Computed values

## rutile chromium dioxide
LAK results
V/N: 9.7 Å³ per atom
lab value: volume 9.50 Å³/atom (diffraction)

## hexagonal lithium iodate
RPBE results
V/N: 16.0 Å³ per atom
lab value: volume 13.44 Å³/atom (diffraction)

## NaCl-type thorium mononitride
vdW-DF3-opt2 results
V/N: 17.1 Å³ per atom
lab value: volume 17.01 Å³/atom (diffraction)

## thallium(I) telluride (C2/c)
SCAN results
V/N: 34.1 Å³ per atom
lab value: volume 32.68 Å³/atom (293 K, diffraction)

## cubic double perovskite barium yttrium tantalate
PBE results
V/N: 15.4 Å³ per atom

## inverse spinel magnesium indium sulfide (Imma)
optB88-vdW results
V/N: 22.6 Å³ per atom
lab value: MgIn2S4 (Fd-3m): volume 21.80 Å³/atom (diffraction)

## cubic Laves phase GdAl2
HSEsol results
V/N: 20.1 Å³ per atom

## ScSI (Pmmn)
vdW-DF-cx results
V/N: 28.8 Å³ per atom

## boron carbide (Cm)
r2SCAN results
V/N: 7.2 Å³ per atom

## chalcopyrite copper gallium telluride (I-42d)
LAK results
V/N: 29.1 Å³ per atom

## cesium hexafluorohafnate (P-3m1)
AM05 results
V/N: 20.6 Å³ per atom
lab value: volume 19.65 Å³/atom (diffraction)

## spinel manganese thiochromite
LAK results
V/N: 19.2 Å³ per atom
lab value: volume 18.45 Å³/atom (diffraction)